Calculated properties

Task: estimate the RPBE result for the (11-20) facet of BiGaZnNi (P3m1) (6.1 Å thin film).
Answer: DOS within ~0.2 eV of E_F 0.552 states/eV per atom

Q: What does r²SCAN give for a neutral S-on-W antisite in WS3 (P4/ncc) (32-atom cell)?
A: The calculated E_gap (HOMO-LUMO) is 0.000 eV.

Q: What does revPBE+D3(BJ) give for a 2D slab of BiSbSeTe2 (R3m) (1-layer slab) (remark: doubtful)?
A: The electron affinity (EA) is 4.28 eV.

Q: What does PET-OMAD-S (machine-learned potential) give for Sn2Cu2AgAu3 (Pm)?
A: The G_Hill is 19.96 GPa, the VRH-averaged elastic modulus E is 56.22 GPa, the ω_max(Γ) of the simulation cell is 171.2 cm-1, the Poisson's ratio (Voigt–Reuss–Hill average) is 0.408, the isotropic aggregate V_P is 3.160 km s⁻¹ and the S-wave velocity of the polycrystalline material is 1.244 km s⁻¹.

Task: estimate the r2SCAN+D3(BJ) result for a neutral oxygen interstitial defect in Hf3CN2 (I4/mmm) (pure-element reservoirs, 30-atom supercell).
Answer: formation energy E_f 0.06 eV

Q: What does GGA-PBEsol give for a (110) slab of CdSe (≈9 Å thick, Se → Te substitution at the outermost Se sites)?
A: The electron affinity (EA) is 4.00 eV.

Task: estimate the SevenNet-l3i5 (machine-learned potential) result for a neutral sulfur monovacancy in a sheet of GaS (36-atom simulation cell, Ga-rich chemical potentials).
Answer: formation energy E_f 0.80 eV

Task: estimate the r2SCANh result for zinc replacing lithium in antifluorite Li2S (1/32 substitution).
Answer: calculated largest gap near E_F 3.339 eV, calculated E_gap (HOMO-LUMO) 0.916 eV, net μ_spin per cell 1 μ_B and largest atomic spin magnetic moment 0.281 μ_B

Task: estimate the DFT-LDA result for the (010) facet of monoclinic SnCu2S3 (11.3 Å thin film).
Answer: average nearest-neighbor distance ⟨d_NN⟩ 2.251 Å, separation of the film's two opposite outermost atomic planes 9.693 Å and minimum interatomic distance 2.165 Å

Task: estimate the r²SCAN result for a (010) film of PtNiSi2 (about 12 Å thick (on the ordered crystal's own axes)).
Answer: vacuum work function 4.71 eV

Q: What does GGA-PBEsol give for the (11-20) facet of SnPb4Se4Te (R3m) (6.5 Å thin film)?
A: The calculated minimum vertical band gap is 0.531 eV.
Experimentally, bulk SnPb4Se4Te (alloy, Fm-3m) has a band gap of 0.14 eV (300 K, handbook value).

Q: What does GGA-PBEsol give for the (110) surface of IrCoCdSi (P4mm) (8.0 Å film)?
A: The DOS within ~0.2 eV of E_F is 0.708 states/eV per atom, the spin polarization near E_F is -32.73 % and the largest atomic spin magnetic moment is 0.689 μ_B.